CaFeOS in P21, +2.4% biaxial strain in the (100) plane, other dimensions held by r²SCAN+rVV10 -> largest atomic spin magnetic moment 3.243 μ_B
Cu2AlGaS2Se2 in C2 by Hartree-Fock -> atomic volume 23.1 A^3/atom
SrOs2O6 in P-31m by DFT-PBEsol -> atomic volume 13.7 A^3/atom
NaBiZr2O6 in Imm2 by AM05 -> harmonic average of the effective mass of holes over crystal directions 1.652 m₀
3C-AlN, applied [001]–[110] shear of +2.4% by DFT (LDA) (remark: without LO-TO splitting) -> highest-frequency Γ mode without LO–TO splitting 673 cm⁻¹ [experiment: AlN (F-43m): highest zone-centre phonon = 646 cm⁻¹ (film, infrared spectroscopic ellipsometry)]
Ga2AlB3N2P4 in Cm by DFT-HSE06 -> theoretical band-gap energy 1.03 eV
BaO2 in Immm by DD-RSH-CAM -> theoretical Eg^dir 5.905 eV
Rh3PtAl4 in Pmmm, at 3 GPa by MACE-MPA-0 (machine-learned potential) -> softest optical mode frequency at q = 0 (negative if unstable) 83.07 cm⁻¹